DFT results

Formula & Symmetry & Case & Method & Remark & Result & experimental value \\
\hline
Hf$_{5}$Ir$_{3}$ & P6$_{3}$/mcm & $\mathrm{Au_{Ir}}$, 16.7% Au & rev-vdW-DF2 & - & density of states within about 0.4 eV of the Fermi level 0.866 states/eV per atom & - \\
rhombohedral sodium azide & - & $\mathrm{P_{N}}$ (4-fold site), 1 in 39 & r²SCAN & - & substitution energy 1.06 eV & - \\
Lu$_{2}$VBiO$_{8}$ & I$\bar{4}$ & - & GGA-PBEsol & doubtful: the cell and its end members may not have kept one structure & energy of mixing from LuVO4 and LuBiO4 in the I41/a structure 30.18 meV/atom & - \\
Sc$_{5}$TiAs$_{6}$(010) & C2/m & 5.7 Å film & r2SCAN+SOC & - & work function 3.81 eV & - \\
ordered Ge$_{1.5}$Si$_{3.5}$C & P3m1 & neutral $\mathrm{Vac_{Si}}$ (site 7 of 7), 48-atom cell & GGA-PBEsol & - & density of states within about 0.4 eV of the Fermi level 0.167 states/eV per atom & - \\
Pt9CuZn2 & P4/mmm & - & PET-OMAD-S (machine-learned potential) & - & shear modulus (Hill average) 72.12 GPa; Young's modulus (Hill average) 195.4 GPa; elastic constant C11 287.7 GPa; elastic constant C12 191.5 GPa; elastic constant C13 192.0 GPa; elastic constant C33 287.8 GPa & - \\
GdInO$_{3}$ (gadolinium indate) & P6$_{3}$cm & $\mathrm{Pb_{In}}$, 1 in 6 & GGA-PBEsol & - & lattice constant a 6.367 Å; lattice constant c 12.38 Å; mean distance from the doped site to its 5 nearest neighbours 2.250 Å; change in volume per atom 1.745 % & - \\
β-tellurium trioxide & - & $\mathrm{Si_{Te}}$, 1 in 8 & GGA-PBEsol & - & net spin moment of the cell 1.999 μB; largest spin moment on one atom 0.259 μB & - \\
ordered Ta$_{0.5}$Nb$_{2.5}$In & I4/mmm & - & r²SCAN & - & volume 18.8 Å³ per atom & - \\
K$_{4}$Ba$_{4}$Hg$_{4}$Bi$_{3}$Sb & P$\bar{4}$3m & - & GGA-PBEsol & - & energy of formation -0.64 eV per atom & - \\
Ga$_{4}$Al$_{2}$As$_{5}$Sb & P1 & neutral $\mathrm{Al_{Ga}}$ (site 2 of 4), 24-atom cell & r²SCAN & - & computed widest gap near the Fermi level 0.966 eV; computed gap between filled and empty levels 0.966 eV & - \\
monoclinic HfO2 & P21/c & Cd substituting for Hf, 12.5% Cd & GGA-PBEsol & - & computed widest gap near the Fermi level 3.974 eV; computed gap between filled and empty levels 0.000 eV & undoped HfO2 (monoclinic, P21/c): band gap = 6.0 eV (approximate) \\
La5RuTe4 & I4/m & (001) surface, 6.4 Å film & vdW-DF3-opt2 & doubtful: it includes the strain energy of another functional's geometry & surface energy 0.58 J/m² & - \\
CaAg6In6 & C2/m & neutral C interstitial, 26-atom cell & r2SCAN-L & - & density of states within about 0.4 eV of the Fermi level 0.326 states/eV per atom & - \\
WMoSSe3 & Pmm2 & P substituting for S, 1 in 8 & r2SCAN+D3(BJ) & - & lattice constant a 3.279 Å; lattice constant b 12.74 Å; lattice constant c 5.671 Å; mean distance from the doped site to its 3 nearest neighbours 2.424 Å; change in volume per atom -0.643 % & - \\
Ca$_{8}$As$_{5}$Se & I$\bar{4}$ & - & r2SCAN+SOC & - & density of states within about 0.4 eV of the Fermi level 0.478 states/eV per atom & - \\
MgCd$_{5}$S$_{2}$Te$_{4}$ & P3m1 & $\mathrm{Sb_{Te}}$ (site 3 of 4), 1 in 12 & BEEF-vdW & doubtful: it includes the strain energy of another functional's geometry & substitution energy 1.50 eV & - \\
Nb$_{6}$WZn & I4/mmm & $\mathrm{Ga_{Zn}}$, 1 in 4 & rev-vdW-DF2 & - & density of states within about 0.4 eV of the Fermi level 0.990 states/eV per atom & - \\
NiCu$_{2}$(0001) & P$\bar{3}$m1 & 6.1 Å film & r²SCAN & - & surface energy 1.66 J/m² & - \\
Ba$_{4}$SbBr$_{5}$(110) & C2/m & 14.2 Å film & LDA & doubtful: it includes the strain energy of another functional's geometry & surface energy 0.38 J/m² & - \\
ScOF (scandium oxyfluoride) & Fddd & neutral $\mathrm{Vac_{F}}$, 48-atom cell & HSE & - & mean outward shift of the defect site's first shell of neighbours -0.005 Å; largest shift of a host atom 0.098 Å & - \\
Nb5Ge2Sb & I4/mcm & neutral H interstitial, 32-atom cell, from the pure elements & r2SCAN+SOC & doubtful: it includes the strain energy of another functional's geometry & defect formation energy -0.45 eV & - \\
FeAsTe & P21/c & (110) surface, 8.2 Å film & r²SCAN & - & net moment 0.67 μB per atom & - \\
KPrO$_{2}$ & R$\bar{3}$m & - & GGA-PBEsol & - & volume 17.0 Å³ per atom & volume = 17.83 Å³/atom (diffraction) \\
SnGe$_{5}$ & P1 & $\mathrm{Sb_{Sn}}$ (site 2 of 2), 1 in 6 & r²SCAN & - & lattice constant a 4.132 Å; lattice constant b 8.278 Å; lattice constant c 9.238 Å; mean distance from the doped site to its 4 nearest neighbours 2.665 Å; change in volume per atom 0.898 % & - \\
Ba$_{4}$Fe$_{3}$PbO$_{12}$ & Im$\bar{3}$m & $\mathrm{La_{Ba}}$, 1 in 8 & GGA-PBEsol & - & density of states within about 0.4 eV of the Fermi level 0.307 states/eV per atom; net spin moment of the cell 22.57 μB; largest spin moment on one atom 2.891 μB & - \\
CsCuSe$_{4}$ & P2$_{1}$2$_{1}$2$_{1}$ & neutral $\mathrm{Vac_{Se}}$ (next to 2 Cu and 1 Se), 48-atom cell, from the pure elements & r²SCAN & - & defect formation energy 0.88 eV & - \\
W2PtPd3 & Pmm2 & (110) surface, 4.5 Å film & r2SCAN+SOC & - & density of states within about 0.2 eV of the Fermi level 0.764 states/eV per atom & - \\
Ti$_{2}$PtNiAl$_{2}$ & P$\bar{6}$m2 & - & r²SCAN & - & density of states within about 0.4 eV of the Fermi level 0.761 states/eV per atom & - \\
Au4In3Sn3Sb2 & Cm & neutral Sb-on-Au antisite (next to 5 In and 3 Sb), 36-atom cell, from the pure elements & r²SCAN & - & defect formation energy 1.38 eV & - \\
FePd$_{3}$Au & C2/c & - & GGA-PBEsol & - & lattice constant a 4.741 Å; lattice constant b 13.70 Å; lattice constant c 4.742 Å; density 13.03 g/cm³; mean distance to the nearest neighbour 2.707 Å; β of the conventional cell 108.8 ° & - \\
SnGeC$_{5}$Si & I$\bar{4}$ & - & HSE & - & volume 10.5 Å³ per atom & - \\